First-principles data

crystal	space group	case	functional	remark	result	lab value
Zr$_{5}$C$_{4}$N	C2/m, #12	neutral vacant Zr site (site 3 of 3), 30 atoms per supercell	r²SCAN+D3(BJ)	-	mean density of states in a window of roughly ±0.4 eV centred on E$_{F}$ 0.259 states/eV per atom	-
Ba-Mg-Sn compound Ba$_{2}$MgSn$_{6}$	P$\bar{3}$m1, #164	-	r2SCAN meta-GGA	-	lattice constant a 7.040 Å; unit cell dimension c 6.371 Å; volumetric mass density 6.141 g/cm^3; average nearest-neighbor distance ⟨d$_{NN}$⟩ 3.176 Å; shortest nearest-neighbor distance 3.028 Å	-
strontium nickel silicide (SrNiSi$_{2}$)	R$\bar{3}$m, #166	As-on-Si substitution, 1 out of 16	vdW-DF2	-	substitutional energy -0.07 eV	-
SrTa2O6	P-31m	-	r2SCAN meta-GGA	-	V/N 14.4 A^3/atom	SrTa2O6 (Pnma): volume 13.12 Å³/atom (diffraction)
Ti-Co-Ni-Ga compound TiCoNiGa	F$\bar{4}$3m, #216	-	DFT (PBEsol)	-	lattice constant a 5.782 Å; volumetric mass density 8.084 g/cm^3; average nearest-neighbor distance ⟨d$_{NN}$⟩ 2.504 Å; shortest nearest-neighbor distance 2.504 Å	-
Ti-W compound Ti$_{4}$W	P2$_{1}$/m, #11	-	PET-MAD-S 1.6 (machine-learned potential)	-	softest optical mode frequency at q = 0 (negative if unstable) 89.35 cm-1	-
lutetium tin oxide (Lu$_{2}$Sn$_{2}$O$_{7}$)	Fd$\bar{3}$m, #227	La-on-Lu substitution, 1 out of 8	HSE06 hybrid DFT	-	theoretical largest gap near E$_{F}$ 4.413 eV; theoretical energy of the lowest unoccupied state relative to the highest occupied state 4.413 eV	-
Zr-Ru compound Zr$_{5}$Ru	P4/mmm, #123	(110)-oriented surface, slab thickness = 6.9 Å	DFT (PBEsol)	-	specific surface energy 1.74 J/m^2	-
LiAlSe₂	I4̄2d, no. 122	neutral vacant Se site (VSe), supercell size: 32 atoms	HSE06 hybrid DFT	-	theoretical largest gap near E$_{F}$ 3.449 eV; theoretical energy of the lowest unoccupied state relative to the highest occupied state 3.449 eV	undoped LiAlSe2 (Pna21): band gap 3.6 eV (powder, optical band gap)
SbTeBr	C2/m, #12	neutral vacant Br site, supercell size: 36 atoms, reference: pure elements	PET-MAD-S 1.6+D3(BJ) (machine-learned potential)	-	formation energy 2.05 eV	-
Sc$_{3}$As$_{2}$S	-	(10$\bar{1}$0) surface slab, approx. thickness: 10 Å, orientation: {211} (parent cubic basis)	EV93	-	WF 3.51 eV	-
hafnium zirconium ruthenium silicide (HfZrRuSi$_{2}$)	C2/m, #12	-	HSE06 hybrid DFT	doubtful: it includes the strain energy of another functional's geometry	formation enthalpy -1.05 eV per atom	-
CsBr2	I4/mmm	(110) surface, 13.8 Å film	sX-LDA	-	E$_{vac}$ − E$_{CBM}$ 3.46 eV	-
InSn$_{5}$O$_{3}$F$_{3}$Br$_{3}$	P1, #1	dopants far apart	HISS	doubtful: it includes the strain energy of another functional's geometry	pair association energy (negative favors association) -0.780 eV	-
Ta-Rh-Pd compound Ta$_{5}$Rh$_{4}$Pd	P4/mmm, #123	-	r2SCAN meta-GGA	-	V/N 15.7 A^3/atom	-
NiCo2Te4	I41/amd	neutral Ni vacancy, 28-atom cell	DFT-LDA	-	mean density of states in a window of roughly ±0.4 eV centred on E$_{F}$ 0.534 states/eV per atom	-